Calculated properties

| compound | space group | case | method | volume per atom [Å³/atom] | measured |
|---|---|---|---|---|---|
| In3Se2S2 | C2/m, monoclinic | -1.5% biaxial strain in the (001) plane | PET-OMat-S (machine-learned potential) | 24 | - |
| CdIn2SiN4 | I-42m, tetragonal | - | mBEEF | 14 | - |
| Sc8CuRuRh2 | I4/mmm, tetragonal | - | r2SCAN+SOC | 20 | - |
| CsKOsO4 | I-4, tetragonal | - | GGA-PBEsol | 25 | - |
| TaWNbRu | F-43m, cubic | - | r²SCAN | 16 | - |
| strontium carbonate | R32, rhombohedral | - | LDA | 14 | SrCO3 (Pnma): volume = 12.84 Å³/atom (diffraction) |
| MgSnTe2 | R-3m, rhombohedral | at 1.5 GPa | LDA | 28 | - |
| Ti5In | P-62m, hexagonal | -0.5% biaxial strain in the (0001) plane | GGA-PBEsol | 17 | - |